SnSiGe2 in R3m, Ga substituting for Sn, 1 in 7 | rev-vdW-DF2 | density of states within about 0.4 eV of the Fermi level: 0.128 states/eV per atom
monoclinic Mg2ZnCd3O6 in Cm, no. 8 | PBEsol | hole mass (harmonic mean over directions): 0.536 m_e | energy of mixing from MgZn2O3 and MgCd2O3 in the Cm structure: 10.07 meV/atom
cubic palladium in Fm-3m, no. 225 | MACE-MPA-0 (machine-learned potential) | shear modulus (Hill average): 46.28 GPa | Young's modulus (Hill average): 125.1 GPa | elastic constant C11: 170.7 GPa | elastic constant C12: 125.5 GPa | elastic constant C44: 74.48 GPa | Poisson's ratio (Hill average): 0.352; vs lab value: shear modulus = 48 GPa (polycrystal, 298 K), Young's modulus = 117 GPa (cold worked), C11 = 222.13 GPa (single crystal, 293 K, ultrasonic), C12 = 177.1 GPa (single crystal, 293 K, ultrasonic), C44 = 70.8 GPa (fcc, single crystal), Poisson's ratio = 0.39 (polycrystal, 295 K)
orthorhombic Ni2GeSi in Pmn21, no. 31, (0 1 0) facet, 5.2 Å film | LDA (remark: doubtful: it includes the strain energy of another functional's geometry) | surface energy: 2.1 J/m²
rock-salt TiN in Fm-3m | SevenNet-0 (machine-learned potential) | formation energy: -1.8 eV per atom; vs lab value: formation enthalpy = -338.1 kJ/mol (cubic, 298 K)
orthorhombic Si5CGe4 in Imm2, no. 44, substitutional Bi impurity at the Ge site (site 1 of 2), 12.5% Bi | PBEsol | lattice constant a: 3.845 Å | lattice constant b: 18.98 Å | lattice constant c: 5.292 Å | mean distance from the doped site to its 4 nearest neighbours: 2.638 Å | change in volume per atom: 3.432 %
orthorhombic GeSiO4 in Cmmm, no. 65, (0 1 0) facet, 12.3 Å film | MS2 | electron affinity: 5.2 eV
In2SeS in P3m1, sheet, 1 layer | MACE-MPA-0+D3(BJ) (machine-learned potential) | formation energy: -0.5 eV per atom
rocksalt niobium carbide | PBEsol | volume: 11 Å³ per atom; vs lab value: volume = 11.16 Å³/atom (diffraction)
rhombohedral ScAl2InO6 in R3, no. 146 | PBEsol | elastic constant C44: 97.69 GPa | highest zone-centre vibration of the computed cell: 686.2 cm⁻¹ | energy of mixing from ScIn3O6 and ScAl3O6 in the R3 structure: 8.640 meV/atom | Poisson's ratio (Hill average): 0.269 | longitudinal speed of sound in a polycrystal: 7.896 km/s | transverse speed of sound in a polycrystal: 4.441 km/s
monoclinic ZrTiSiGe in P21/m, no. 11 | PET-MAD-S 1.6 (machine-learned potential) (remark: without LO-TO splitting) | highest zone-center phonon: 406 cm⁻¹
trigonal Ga3PAsSb in P3m1, no. 156, (11-20) facet, 4.1 Å film | PBEsol | mean distance to the nearest neighbour: 2.389 Å | distance between the film's outermost nuclei: 2.998 Å | shortest distance between two atoms: 2.290 Å
rhombohedral PtTe in R-3m, no. 166, sheet, 3 layers | rev-vdW-DF2 | work function: 4.8 eV
CoNi2Si6 in P-3m1, (10-10) surface, 9.9 Å film | LDA (remark: doubtful: it includes the strain energy of another functional's geometry) | surface energy: 2.0 J/m²
rhombohedral AlBAsSb in R3m, no. 160, (11-20) facet, 3.9 Å film | r2SCAN | computed band gap: 1.4 eV
monoclinic MgCdZn4O6 in Cm, no. 8 | PBE | computed band gap: 0.8 eV
ZrWN2 in P-6m2, (11-20) surface, 7.3 Å film | r2SCAN+rVV10 | density of states within about 0.2 eV of the Fermi level: 0.267 states/eV per atom
monoclinic GaAl6 in C2/m, no. 12, (1 0 0) facet, 9.4 Å film | PBEsol | density of states within about 0.2 eV of the Fermi level: 0.394 states/eV per atom
AgCrTe2 in P-3m1, (11-20) surface, 8.3 Å film | AM05 | work function: 4.7 eV
monoclinic In4GaP5 in Cm, no. 8, neutral vacant In site (site 4 of 4), 30-atom cell, from the pure elements | LDA (remark: doubtful: it includes the strain energy of another functional's geometry) | formation energy: 4.5 eV
rhombohedral SnZnSeTe in R3m, no. 160 | PBEsol | density of states within about 0.2 eV of the Fermi level: 0.208 states/eV per atom | mean Fermi velocity: 6.474 10⁵ m/s
rhombohedral MgZnTe2 in R3m, no. 160, (11-20) facet, 11.0 Å film | PBEsol | surface energy: 0.3 J/m²
Pb3SnS4 in P4/mmm | r2SCAN | lattice constant a: 4.197 Å | lattice constant c: 11.90 Å
trigonal MgHgZn2S4 in P3m1, no. 156 | SCAN | computed widest gap near the Fermi level: 1.423 eV | computed gap between filled and empty levels: 1.423 eV
Sn2SiGeO8 in Imm2 | MACE-MPA-0+D3(BJ) (machine-learned potential) | volume: 11 Å³ per atom
HfSiO4 in F-43m | MACE-MPA-0+D3(BJ) (machine-learned potential) | formation energy: -3.1 eV per atom; vs lab value: HfSiO4 (hafnon (zircon structure), I41/amd): formation enthalpy = -2050.6 kJ/mol (298 K, drop solution calorimetry)
rhombohedral KO3Br in R3m, no. 160, (11-20) facet, 14.8 Å film | HSE06 | ionization energy: 7.4 eV
MnFe in Pm-3m, (110) surface, 11.6 Å film | LDA (remark: doubtful) | magnetic moment: 1.1 μB per atom
trigonal Ta3VNb2N6 in P31m, no. 157 | TPSS | volume: 11 Å³ per atom
rhombohedral In2GaAl2Sb5 in R3m, no. 160, (11-20) facet, 6.8 Å film | PBE | surface energy: 0.4 J/m²
tetragonal BaSr2Hf3O9 in P4/mmm, no. 123, substitutional F impurity at the O site (site 2 of 4), 1 in 18 | PBEsol | substitution energy: 1.4 eV
wurtzite cadmium telluride in P63mc, no. 186, substitutional Bi impurity at the Te site, under -3% of biaxial strain in the (0001) plane, 12.5% Bi | PBE | lattice constant a: 4.535 Å | lattice constant c: 7.942 Å | mean distance from the doped site to its 4 nearest neighbours: 2.868 Å | change in volume per atom: 1.327 %